DFT results

compound  space group  system  theory  remark  result  lab value
Sc2GaAlO6  P-6m2, #187  (11-20) plane strained biaxially by -3.6%  DFT-PBE  -  theoretical minimum vertical band gap 3.760 eV  -
B4 ZnO  -  with the lattice vectors of MgO  DFT-PBEsol  -  mean NN distance 1.976 Å; mean distance d_avg of the 4 nearest atoms from the Zn site 1.978 Å  -
PtPd2NiSi4  Pm, #6  (001) plane strained biaxially by -0.8%  PET-OMat-S (machine-learned potential)  -  strain energy 1.154 meV atom⁻¹; avg. in-plane stress (+ = tension) -1.669 GPa  -
MgZn4O5  C2/m, #12  -  DFT-r2SCAN  -  static εr 20  -
CuZn3O4  P3m1, #156  -  BLYP  -  density of states at the Fermi level 0.439 states/eV per atom; spin polarization near the Fermi level -23.05 %; max. atomic spin moment ms 0.115 μ_B  -
InGaAl2O6  Cm, #8  (100) plane strained biaxially by +1.5%  MACE-MPA-0 (machine-learned potential)  -  strain energy 4.003 meV atom⁻¹; avg. in-plane stress (+ = tension) 3.732 GPa  -
CsCl-type LiAg  Pm-3m  -  DFT-PBE  -  volume per atom 16 Å³/atom  volume 15.90 Å³/atom (diffraction)
BaCaZr2O6  P4/mmm, #123  -  MS2  doubtful: it includes the strain energy of another functional's geometry  ΔEf -3.4 eV atom⁻¹  -
InFe3O6  R3, #146  -  DFT (LDA)  doubtful  electron effective mass 3.72 m_0  -
SrCuZnGe2  I-4m2, #119  (001) plane strained biaxially by +0.75%  PET-MAD-S 1.6 (machine-learned potential)  -  volume per atom 19 Å³/atom  -
BeCd4Se2Te3  Cm, #8  [001] axis strained uniaxially by -2%  PBEsol+D3(BJ)  -  theoretical bandgap 0.6 eV  -
γ-Sn3N4  -  under an applied pressure of 12 GPa  DFT-PBEsol  -  volume per atom 12 Å³/atom  -
K2TaNbO6  R3m  -  DFT-PBE  doubtful: it includes the strain energy of another functional's geometry  ΔEf -2.6 eV atom⁻¹  -
WMoO6  P21, #4  under biaxial strain of -3% in the (001) plane, other dimensions fixed  DFT (LDA)  -  theoretical bandgap 1.3 eV  -
WMoS6  Pmma, #51  -  DFT-PBE  -  density 2.984 g/cc; mean NN distance 2.220 Å; unit-cell edge length a 8.975 Å; lattice parameter b 8.979 Å; lattice constant c 6.521 Å; first-shell ⟨d⟩ at the S site 2.284 Å  -
YInAlN3  P-3m1, #164  P-3m1 ordering, 33% unlike pairs  DFT-PBEsol  doubtful: it includes the strain energy of another functional's geometry  ΔEf -1.1 eV atom⁻¹  -